{"formula": "hafnium gallium silicide (Hf2GaSi3)", "sg": "R-3m, No. 166", "case": "on the lattice of Hf2GaAl3", "xc": "GGA-PBEsol", "ρλ figure of merit for c-axis transport [10⁻¹⁶ Ω m²]": 13.47}
{"formula": "NbMnTe4", "sg": "P2/m", "case": "on the lattice of IrMnTe4", "xc": "r2SCAN+SOC", "density of states N(E) averaged over approximately EF ± 0.2 eV [states/eV per atom]": 0.389, "max. atomic spin moment ms [Bohr magnetons]": 3.764, "largest absolute orbital contribution to an atom's magnetic moment [Bohr magnetons]": 0.047}
{"formula": "tantalum tungsten molybdenum arsenide (TaW2MoAs4)", "sg": "Amm2, No. 38", "xc": "PET-MAD-S 1.6 (machine-learned potential)", "VRH shear modulus G [GPa]": 106.3, "aggregate Young's modulus Y (VRH) [GPa]": 268.0, "Poisson's ratio (Voigt–Reuss–Hill average)": 0.260, "vL (polycrystal) [km/s]": 5.250, "vt (polycrystal) [km/s]": 2.989, "ΘD (elastic) [K]": 388.8}
{"formula": "hafnium platinum silicide (HfPtSi)", "sg": "F-43m, No. 216", "xc": "WC", "calculated direct gap Eg,dir [eV]": 2.109}
{"formula": "lanthanum zinc palladium oxide (La2ZnPdO6)", "sg": "R-3, No. 148", "xc": "PBEsol+DMFT", "largest persistent d-electron local moment in the paramagnet [Bohr magnetons]": 0.000, "instantaneous d-shell moment (maximum over sites) [Bohr magnetons]": 1.103}
{"formula": "chalcopyrite ZnSnAs2", "sg": "I-42d", "case": "-0.8% uniaxial strain along [001]", "xc": "r²SCAN", "volume [Å³/atom]": 25.2, "experiment": "unstrained ZnSnAs2 (I-42d): volume = 25.04 Å³/atom (diffraction)"}
{"formula": "silicon ditelluride", "sg": "Ibam, No. 72", "case": "-0.75% biaxial strain in the (001) plane", "xc": "vdW-DF3-opt1", "ΔE vs. the undeformed cell [meV/atom]": 0.397, "mean in-plane normal stress in the tension-positive convention [GPa]": -0.259}
{"formula": "MgSe", "sg": "R3m", "xc": "HSE", "volume [Å³/atom]": 26.3}
{"formula": "calcium oxide (CaO3)", "sg": "Aea2, No. 41", "xc": "r²SCAN", "unit-cell edge length a [Å]": 5.656, "unit cell dimension b [Å]": 6.080, "c [Å]": 5.607, "crystallographic density Dx [g cm⁻³]": 3.034, "mean nearest-neighbour (NN) spacing [Å]": 1.676, "mean nearest-neighbour distance of O [Å]": 1.447}
{"formula": "Mg2La2Sb2N", "sg": "I4/mmm, No. 139", "xc": "GGA-PBEsol", "bulk modulus [GPa]": 66}
{"formula": "molybdenum tin phosphide (Mo2SnP)", "sg": "Pmn21, No. 31", "case": "on the lattice of Mo2AsP", "xc": "r²SCAN", "ρ(300 K) [μΩ-cm]": 80.9}
{"formula": "Mg2Hf2AsP3", "sg": "Pm, No. 6", "xc": "HSE", "volume [Å³/atom]": 19.1}